First-principles data

Li₂RuZnC₆N₆ (space group No. 225) was studied in rSCAN, where its calculated smallest direct gap equals 3.530 eV. HfV₂O₄ (space group No. 74) was studied in DFT-HSE06, where its calculated smallest direct gap equals 3.483 eV and its largest spin moment on one atom equals 2.251 μB. RaPbSe₂ (space group No. 166) was studied in DD-r²SCANH, where its calculated smallest direct gap equals 2.542 eV. CsSnBr₃ (space group No. 140) (with the lattice vectors of CsPbBr₃) was studied in HISS, where its calculated smallest direct gap equals 1.383 eV. Within PBE0, Ca2Zn3O5 (space group R3m) is found to have a calculated smallest direct gap of 3.596 eV. Within r²SCAN+D3(BJ), KSr2O6I (space group R-3) (+1.5% biaxial strain in the (11-20) plane, other dimensions held) is found to have a calculated smallest direct gap of 3.755 eV. CuCd₂GaS₄ (space group No. 82) was studied in HSE12s, where its calculated smallest direct gap equals 2.078 eV. Within CAM-B3LYP, Sc₂YGaN₄ (space group No. 160) is found to have a calculated smallest direct gap of 5.919 eV. Cs₄Li₄PoTe₃ (space group No. 107) was studied in DFT-HSE06, where its calculated smallest direct gap equals 2.911 eV. Experimentally, CdTe (P63mc) has a band gap of 1.47 eV (film, UV-Vis absorption). Within DFT-HSE06, wurtzite CdTe (space group P63mc) (-1% uniaxial strain along [0001]) is found to have a calculated smallest direct gap of 1.583 eV, an energy relative to the unstrained cell of 0.602 meV/atom and a uniaxial stress, positive in tension of -0.545 GPa. KRhSe2 (space group R-3m) was studied in TM, where its calculated smallest direct gap equals 1.072 eV. Within HISS, MgHg₄S₄Se (space group No. 160) ((0001) plane strained biaxially by -1.6%) is found to have a calculated smallest direct gap of 1.210 eV, an energy relative to the unstrained cell of 4.376 meV/atom and a mean in-plane stress, positive in tension of -1.716 GPa. Within DFT-PBEsol, OsGaAl (space group No. 107) (remark: doubtful: the gap is so narrow that the bands may be crossed or inverted) is found to have a calculated smallest direct gap of 1.196 eV. Within evGW0@r²SCAN, LiBaAs (space group No. 194) is found to have a calculated smallest direct gap of 1.630 eV. ordered GaP₀.₇₅As₀.₂₅ (space group No. 215) (with the lattice vectors of Ga₄P₃Sb) was studied in SOGGA11-X, where its calculated smallest direct gap equals 3.451 eV. Within DFT-HSE06, Mg4STe3 (space group P3m1) is found to have a calculated smallest direct gap of 2.706 eV and a hole mass (harmonic mean over directions) of 0.529 m_e. As measured, BaS3 (P-421m) has an optical gap of 2.6 eV (give or take 0.1, at room temperature, from a Tauc plot of transmittance, on a polycrystalline film). BaS3 (space group Aea2) was studied in DD-RSH-CAM, where its calculated smallest direct gap equals 2.807 eV. Within WC, MgTiF₆ (space group No. 225) is found to have a calculated smallest direct gap of 4.690 eV. Within PBEsol+D3(BJ), NaLiTeO₄ (space group No. 82) (uniaxial [110] strain of +2.4%) is found to have a calculated smallest direct gap of 2.981 eV. AgBiSTe (space group R3m) (on the lattice of NaBiSTe) was studied in DSH, where its calculated smallest direct gap equals 1.399 eV. Zn₅S₃SeTe (space group No. 44) was studied in DFT-PBEsol, where its calculated smallest direct gap equals 1.103 eV. Within GW (G0W0@HSE06), CdCN₂ (space group No. 166) ((0001) plane strained biaxially by +1%) is found to have a calculated smallest direct gap of 4.202 eV. Within DFT-HSE06, Sc₂InYN₄ (space group No. 65) is found to have a calculated smallest direct gap of 1.833 eV. Within DFT-HSE06, Na₂AlF₅ (space group No. 123) is found to have a calculated smallest direct gap of 8.128 eV. When unstrained AgGaO2 (β, cristobalite structure, Pna21) is measured, the band gap is 2.18 eV. alpha-AgGaO2 (space group R-3m) (+6.75% shear strain between [1-100] and [11-20]) was studied in evGW@r²SCAN, where its calculated smallest direct gap equals 3.681 eV. TiSiC2 (space group P-4m2) (+1% uniaxial strain along [001]) was studied in evGW0@r²SCAN, where its calculated smallest direct gap equals 0.934 eV. BaCd2O3 (space group P-3m1) was studied in LAK, where its calculated smallest direct gap equals 1.645 eV. Within TASK, CsRb2MgBr5 (space group Immm) is found to have a calculated smallest direct gap of 6.947 eV. Within DFT-HSE06, ZnAl₂O₄ spinel (space group No. 227) (uniaxial [110] strain of -2.25%) is found to have a calculated smallest direct gap of 5.964 eV, an energy relative to the unstrained cell of 4.580 meV/atom and a uniaxial stress, positive in tension of -6.968 GPa. Within DFT-r2SCAN, AgTlS (space group No. 156) (with the lattice vectors of KTlS) is found to have a calculated smallest direct gap of 0.459 eV. Within HISS, Cs₂MgI₂Cl₂ (space group No. 139) (uniaxial [100] strain of -0.75%) is found to have a calculated smallest direct gap of 5.050 eV, an energy relative to the unstrained cell of 0.128 meV/atom and a uniaxial stress, positive in tension of -0.148 GPa. ZrPtGe (space group No. 216) was studied in mBJ, where its calculated smallest direct gap equals 1.974 eV.